Computed values

| formula | space group | system | experiment | method | remark | result |
|---|---|---|---|---|---|---|
| CoAgCu2 | P4/mmm | at 5 gigapascals | - | PBE | - | unit cell dimension a 2.642 Å; c lattice constant 7.329 Å; theoretical density 9.539 g/cc; mean NN distance 2.535 Å; shortest Co nearest-neighbour distance 2.499 Å; maximum first-shell bond length around cobalt 2.642 Å |
| Ag2CoAl | Fm-3m | - | - | r2SCAN+rVV10 | - | calculated band gap 0.00 eV |
| LuSc2N3 | Immm | - | - | PBE | - | polycrystalline shear modulus in the Voigt-Reuss-Hill approximation 148.0 GPa; VRH Young's modulus 351.5 GPa; Hill-averaged Poisson ratio 0.188; polycrystalline longitudinal sound velocity 7.441 km s⁻¹; isotropic aggregate VS 4.614 km s⁻¹; Debye temperature from elastic constants 657.6 K |
| 2H-CuAlO2 | P63/mmc | - | volume 9.99 Å³/atom (diffraction) | PET-OMAD-S+D3(BJ) (machine-learned potential) | - | cell volume per atom 9.7 Å³/atom |
| In2GeSnO7 | Cm | - | - | PBEsol | - | direction-averaged hole mass mh (harmonic mean) 2.041 m₀ |
| CaLa2CrO6 | R-3 | - | - | LAK | - | net magnetic moment μ 0.20 Bohr magnetons per atom |
| HfZrSnS6 | P3m1 | under biaxial strain of +2% in the (0001) plane | - | PBE+D3(BJ) | - | electron effective mass m* 0.60 m₀ |
| ThRh2Si2 | I4/mmm | - | - | r²SCAN | - | calculated band gap 0.00 eV |
| Zn4Te3O | Cm | - | - | PBEsol | - | mean distance between the tellurium site and the 4 closest atoms 2.704 Å |
| HfTiGe2 | Pmma | - | - | TPSS | - | density of states within about 0.2 eV of the Fermi energy 0.469 states/eV per atom |
| Tl2AgTiF6 | Fm-3m | under biaxial strain of +1% in the (001) plane | - | PBE | doubtful | density of states within about 0.2 eV of the Fermi energy 0.646 states/eV per atom |
| cubic BaTiO3 | - | +1.8% shear deformation between [001] and [110] | unstrained BaTiO3 (Pm-3m): band gap 3.41 eV (thermal gap from high-temperature equilibrium conductivity (above 600 C), conductivity minimum vs PO2) | HSE06 | - | calculated band gap 3.14 eV |
| simple cubic Bi | Pm-3m | - | - | LDA | - | density of states within about 0.2 eV of the Fermi energy 0.532 states/eV per atom; mean Fermi speed 17.53 10⁵ m/s |
| CSi9 | I-4 | - | - | revPBE | - | electron effective mass m* 0.27 m₀ |
| SrCaAsI | Pmm2 | +1% biaxial strain in the (001) plane, other dimensions held | - | optB88-vdW | - | direction-averaged hole mass mh (harmonic mean) 0.863 m₀ |
| HfW2TiO8 | Pm | - | - | PBEsol | - | cell volume per atom 11.3 Å³/atom |